Formula, Symmetry, experimental value, Theory, Remark, Result
GdBiFe₂O₆, Pmn2₁, "GdBiFe2O6 (alloy, Pnma): band gap 1.8 eV (UV-vis absorption)", HSE06, -, computed least direct gap 3.22 eV; computed band gap with spin-orbit coupling 3.02 eV; density 8.14 g/cm³; energy above competing phases 44 meV/atom
MgNiO₃, R3̄, -, HSE06, -, computed least direct gap 3.19 eV
Tl₃CuO₂, P4₁2₁2, -, r²SCAN+U, -, computed least direct gap 1.16 eV
Ta₃V₅O₂₀, P1, -, r²SCAN+U, -, computed least direct gap 2.20 eV
Be₂GeSiAs₄, I4̄, -, HSE06, -, computed least direct gap 1.71 eV; computed band gap with spin-orbit coupling 1.14 eV; density 4.51 g/cm³; energy above competing phases 1 meV/atom
Cd2Sn2As3P, C2, -, HSE06, -, computed least direct gap 0.51 eV
GaGeSe, P3̄m1, -, HSE06, -, computed least direct gap 1.08 eV; computed band gap with spin-orbit coupling 0.97 eV
RhTa₅O₁₄, P2/c, -, HSE06, -, computed least direct gap 2.89 eV
TmYO2BrCl, P3m1, -, HSE06, 4f levels left out, computed least direct gap 5.35 eV
SrNd₂Te₄, P2/m, -, HSE06, 4f levels left out, computed least direct gap 1.24 eV
LiSiBS₄, I4̄, -, HSE06, -, computed least direct gap 3.99 eV
As₂Se₃, R3̄m, "As2Se3 (amorphous, glass): density 4.69 g/cm³; As2Se3 (phase not stated): smallest direct gap 2.2 eV (single crystal, optical absorption and photoconduction)", HSE06+D3, -, computed least direct gap 0.59 eV; density 5.94 g/cm³
BiScGeTe₄, Pnma, -, HSE06, -, computed least direct gap 0.78 eV
SnMo₂O₈, C2/m, -, HSE06, -, computed least direct gap 4.09 eV
PbNd₃MgSb₃O₁₄, R3̄m, -, HSE06, 4f levels left out, computed least direct gap 4.05 eV
CaSi₃F, P3̄m1, -, HSE06, -, computed least direct gap 2.21 eV
zinc-blende AlAs, F4̄3m, "smallest direct gap 2.9 eV (zinc blende, photoresponse of surface barrier contact)", PBEsol, -, computed least direct gap 1.90 eV
BeP₂N₄, I4̄2d, -, HSE06, -, computed least direct gap 5.24 eV
CaGeO₃, R3̄, -, HSE06, -, computed least direct gap 6.15 eV; computed band gap with spin-orbit coupling 5.78 eV
La₃Ga₂Al₃O₁₂, I4₁/acd, -, HSE06, -, computed least direct gap 5.18 eV; computed band gap with spin-orbit coupling 5.18 eV
ZrTiO₄, Pca2₁, "ZrTiO4 (alloy, Pbcn): band gap 3.65 eV (diffuse reflectance at room temperature); ZrTiO4 (orthorhombic, Pbcn): density 5.15 g/cm³ (theoretical density from unit cell)", HSE06, -, computed least direct gap 4.77 eV; computed band gap with spin-orbit coupling 4.77 eV; density 5.20 g/cm³; energy above competing phases 20 meV/atom
BeRe2O8, P-3m1, -, HSE06, -, computed least direct gap 5.07 eV
GeSbTe, P3m1, -, HSE06, -, computed least direct gap 0.64 eV
InSnGeAs, R3m, -, HSE06, -, computed least direct gap 0.16 eV